Simulation summary

According to PBE+D3(BJ), Li3N (lithium nitride) (P6/mmm, #191) ((0001) plane strained biaxially by +1%) has a calculated bandgap of 1.1 eV. In experiments on unstrained Li3N (hexagonal alpha-Li3N, P6/mmm), the band gap is 2.18 eV (single crystal, optical measurement).
At the PBE0@PBE level, HfGeSi4N8 (R3m, #160) ((10-10) plane strained biaxially by -2%) shows a calculated minimum direct band gap of 3.488 eV.
At the PBEsol level, Ti3NbSi3Ge (Pm, #6) (uniaxially strained by +2% along [100]) shows a longest Ti bond length in the first coordination shell of 3.132 angstrom and a strain averaged over the two transverse directions of -0.416 %.
At the PBEsol level, LiRh2As (Fm-3m) (at 6 GPa) (remark: without LO-TO splitting) shows a top zone-centre optical mode of 460 cm^-1.
According to PET-OMat-S (machine-learned potential), Mo4TaSc (F-43m, #216) has a lowest Γ-point phonon frequency excluding acoustic modes (imaginary reported as negative) of 128.0 cm^-1.
At the PBEsol level, a sheet of TaS2 shows a workfunction of 6.0 eV.
According to PBE, MgLaGe (I41md, #109) has a volume per atom of 26 Å³ per atom.
According to PBEsol, MnCrO4 (Cmmm, #65) (-2.25% [100] uniaxial strain, lateral dimensions fixed) has an average nearest-neighbour interatomic distance of 1.856 angstrom, a shortest center-to-vertex distance in the O coordination polyhedron of 1.843 angstrom and a longest O bond length in the first coordination shell of 1.890 angstrom.
At the MACE-MPA-0 (machine-learned potential) level, AlInO3 (R3c, #161) ((0001) plane strained biaxially by +2%) shows a strain energy Es of 10.80 meV atom⁻¹ and a mean biaxial stress (tension positive) of 8.047 GPa.
At the r2SCAN level, Al2Ga3InN6 (Cm, #8) ((001) plane strained biaxially by -1%) shows a strain energy Es of 3.262 meV atom⁻¹ and a mean biaxial stress (tension positive) of -4.332 GPa.
According to MACE-MPA-0+D3(BJ) (machine-learned potential), HgBr (mercurous bromide) (I4/mmm, #139) (uniaxially strained by -1.6% along [100]) has a strain energy Es of 0.187 meV atom⁻¹ and an applied uniaxial stress (σ > 0 for tension) of -0.120 GPa.
According to PBEsol, Ni5PtPd2 (P4/mmm, #123) has a magnetic moment per atom of 0.5 μB per atom.